## wurtzite-derived zinc silicon nitride
BLYP results
atomic volume: 10.9 A^3/atom

## Sn2S3Se in C2/m
PET-MAD-S 1.6+D3(BJ) (machine-learned potential) results
atomic volume: 23.7 A^3/atom

## Ti2N2O in Cmc21
GGA-PBEsol results
atomic volume: 16.2 A^3/atom

## WMo2CrN4 in P-3m1
DFT-LDA results
atomic volume: 9.3 A^3/atom

## orthorhombic MoReS$_{8}$W$_{2}$ in Pmm2, No. 25
PBE+D3(BJ) results
atomic volume: 17.2 A^3/atom

## monoclinic Mo$_{4}$S$_{3}$SeTe$_{4}$ in Pm, No. 6
rev-vdW-DF2 results
atomic volume: 22.0 A^3/atom

## hexagonal iron monoselenide in P6$_{3}$/mmc, No. 194
GGA-PBEsol results
atomic volume: 14.6 A^3/atom
experimental value: volume 17.02 Å³/atom (diffraction)

## monoclinic ordered Zr$_{0.5}$Ti$_{0.5}$O$_{2}$ in C2/m, No. 12
rigid-ion Morse (force field) results
atomic volume: 12.8 A^3/atom

## tetragonal iridium(IV) oxide in P4$_{2}$/mnm, No. 136
GGA-PBEsol results
atomic volume: 10.6 A^3/atom
experimental value: volume 10.68 Å³/atom (diffraction)

## ReFe3 in P63/mmc
SevenNet-l3i5 (machine-learned potential) results
atomic volume: 11.4 A^3/atom

## hexagonal trisodium antimonide in P6$_{3}$/mmc, No. 194
GGA-PBE results
atomic volume: 29.7 A^3/atom
experimental value: volume 29.48 Å³/atom (diffraction)

## rhombohedral Ge$_{2}$PbSi in R3m, No. 160
PET-OMAD-S (machine-learned potential) results
atomic volume: 26.1 A^3/atom